Calculated properties

Calculations on rutile TiO2 with 1 Zn for Ti and 1 interstitial Zn in 16 formula units (lowest arrangement found, stress-free, space group Cm, the ideal rutile cell's axes a ≤ b) with r2SCAN+rVV10 (remark: not checked against measurements; the rutile cell can't hold a distortion that may lower it) yield a unit-cell dimension a of 4.600 Å, a cell length b of 4.693 Å, a cell length c of 2.950 Å, a volume per formula unit of 31.85 Å³ and a maximum deviation of the cell angles from 90° of 0.5 degrees.

With r²SCAN, we obtain for calcium- and oxygen-doped cubic rocksalt Al0.75Sc0.25N (4.17% of cation sites and 4.17% of anion sites, respectively) (stress-free, one quasi-random Al34Sc12Ca2N46O2 cell) (remark: not checked against measurements) an a-axis length of 4.212 Å.

Calculations on layered hexagonal GaN alloyed with Sr and Zr (4.17% and 4.17% of the cation sublattice, respectively), flat layers imposed (stress-free, one quasi-random Ga44Sr2Zr2N48 cell) with r2SCAN+rVV10 (remark: not checked against measurements) yield an a-axis length of 3.360 Å and a c-axis length of 4.724 Å.

With PBEsol, we obtain for zinc blende GaN with Sr on 16.7% of the cation sites and Hf on 16.7% of the cation sites (stress-free, one quasi-random Ga32Sr8Hf8N48 cell) (remark: not checked against measurements) an a-axis length of 4.731 Å.

Calculations on layered hexagonal (held flat) GaN with In on 8.33% of the cation sites (clamped to the wurtzite phase's (0001) plane at +1% biaxial strain, one quasi-random Ga44In4N48 cell) with LDA (remark: not checked against measurements) yield an a-axis length of 3.214 Å and a c-axis length of 4.969 Å.

With r2SCAN+rVV10, we obtain for layered hexagonal AlN alloyed with Ca and Zr (16.7% and 16.7% of the cation sublattice, respectively), flat layers imposed (clamped to the wurtzite phase's (0001) plane at +2% biaxial strain, one quasi-random Al32Ca8Zr8N48 cell) (remark: not checked against measurements) an a-axis length of 3.372 Å and a c-axis length of 4.565 Å.

Calculations on HfSi2 (hafnium disilicide) [Cmcm, #63] (C49 structure, axes c < a < b) with r²SCAN yield a unit cell dimension a of 3.656 Å, a b-axis length of 14.596 Å and a unit cell dimension c of 3.642 Å.

With r²SCAN, we obtain for rock salt Al0.67Sc0.33N with As on 2.08% of the anion sites (stress-free, one quasi-random Al32Sc16N47As cell) (remark: not checked against measurements) an a-axis length of 4.252 Å.

With r2SCAN+rVV10, we obtain for Al-doped rutile TiO2 with 2 Al replacing Ti and 1 O vacancy per 8 formula units (lowest arrangement found, (110) film strained 50% of the way to the lattice of SnO2, space group P1, the ideal rutile cell's axes a ≤ b) (remark: not checked against measurements; the film keeps a shear from its dopants' order) a unit-cell dimension a of 4.533 Å, a cell length b of 4.541 Å and a cell length c of 3.078 Å.

Calculations on ZB AlN containing 4.17% indium and 4.17% lanthanum (cation basis) (stress-free, one quasi-random Al44In2La2N48 cell) with PBEsol (remark: not checked against measurements) yield an a-axis length of 4.448 Å.

Calculations on Ge-substituted ZnO in the rocksalt structure (cation-site occupancy: 4.17% Ge, 4.17% compensating vacancies) (stress-free, one quasi-random Zn44Ge2O48 cell) with r²SCAN (remark: not checked against measurements) yield an a-axis length of 4.262 Å.

Calculations on polar orthorhombic (Pca21) ZrO2 with La on 6.25% of the cation sites, Sc on 6.25% of the cation sites and compensating vacancies on 3.12% of the O sites (stress-free, one quasi-random Zr28La2Sc2O62 cell) with HSE06 (remark: not checked against measurements; a more distorted form of the stress-free polar phase is lower) yield an a-axis length of 5.285 Å, a b-axis length of 5.085 Å and a c-axis length of 5.139 Å.

Calculations on zinc blende GaN with Ca on 8.33% of the cation sites and Nb on 4.17% of the cation sites (stress-free, one quasi-random Ga42Ca4Nb2N48 cell) with r2SCAN+rVV10 (remark: not checked against measurements) yield an a-axis length of 4.566 Å.

With PBEsol, we obtain for rock salt ZnO with Si on 4.17% of the cation sites and compensating vacancies on 4.17% of the cation sites (stress-free, one quasi-random Zn44Si2O48 cell) (remark: not checked against measurements) an a-axis length of 4.250 Å.

Calculations on polar orthorhombic (Pca21) ZrO2 with Si on 3.12% of the cation sites and Ti on 3.12% of the cation sites (stress-free, one quasi-random Zr30SiTiO64 cell) with r2SCAN+rVV10 (remark: not checked against measurements; the polar phase is strongly distorted) yield an a-axis length of 5.279 Å, a b-axis length of 5.062 Å and a c-axis length of 5.074 Å.

Calculations on Bi/Sc co-doped SrTiO3 perovskite (4 Bi replacing Sr and 4 Sc replacing Ti per 8 f.u.) (one quasi-random cell, stress-free, space group Cc, pseudocubic axes a ≤ b ≤ c) with PBEsol (remark: not checked against measurements) yield a unit-cell dimension a of 3.967 Å, a cell length b of 3.998 Å, a cell length c of 3.998 Å, a volume per formula unit of 63.41 Å³, a mean interoctahedral B–X–B bond angle of 157.1 degrees and a maximum deviation of the cell angles from 90° of 0.4 degrees.

With PBEsol, we obtain for layered hexagonal GaN alloyed with Mg and Ti (16.7% and 16.7% of the cation sublattice, respectively), flat layers imposed (clamped to the wurtzite phase's (0001) plane at +2% biaxial strain, one quasi-random Ga32Mg8Ti8N48 cell) (remark: not checked against measurements) an a-axis length of 3.297 Å and a c-axis length of 4.666 Å.

With HSE06, we obtain for wurtzite GaN with Be on 25% of the cation sites and Zr on 25% of the cation sites (stress-free, one quasi-random Ga24Be12Zr12N48 cell) (remark: not checked against measurements) an a-axis length of 3.239 Å and a c-axis length of 4.998 Å.

Calculations on wurtzite-type GaN with calcium substituted on 4.17% and tin on 4.17% of the cation sites (stress-free, one quasi-random Ga44Ca2Sn2N48 cell) with HSE06 (remark: not checked against measurements) yield an a-axis length of 3.221 Å and a c-axis length of 5.221 Å.

With PBEsol, we obtain for Si2N2O (disilicon dinitride oxide) [Cmc21, #36] (sinoite structure, axes c < b < a) a unit cell dimension a of 8.926 Å, a b-axis length of 5.519 Å and a unit cell dimension c of 4.867 Å. Measurements on it find a = 8.843, b = 5.473, c = 4.835 Å (on the paper's own axes).

With r²SCAN, we obtain for zinc blende BeO doped with 25% Zn on the cation sites (stress-free, one quasi-random Be36Zn12O48 cell) (remark: not checked against measurements) an a-axis length of 3.989 Å.

Calculations on PbTiO3 (perovskite) ((110) film at 0% biaxial strain, space group P1, pseudocubic axes a ≤ b) with r2SCAN+rVV10 (remark: not checked against measurements) yield a unit-cell dimension a of 3.867 Å, a cell length b of 4.095 Å, a cell length c of 3.986 Å, a volume per formula unit of 63.12 Å³, a mean interoctahedral B–X–B bond angle of 167.1 degrees and a maximum deviation of the cell angles from 90° of 0.2 degrees.

Calculations on layered hexagonal ZnO alloyed with Na and Ga (4.17% and 4.17% of the cation sublattice, respectively), flat layers imposed (stress-free, one quasi-random Zn44Na2Ga2O48 cell) with LDA (remark: not checked against measurements) yield an a-axis length of 3.384 Å and a c-axis length of 4.407 Å.

Calculations on Sn-substituted Pca2₁ Hf0.5Zr0.5O2, 6.25% of cation sites ((111) film at -2% biaxial strain, one quasi-random Hf15Zr15Sn2O64 cell) with r2SCAN+rVV10 (remark: not checked against measurements) yield an a-axis length of 5.206 Å, a b-axis length of 5.000 Å and a c-axis length of 5.029 Å.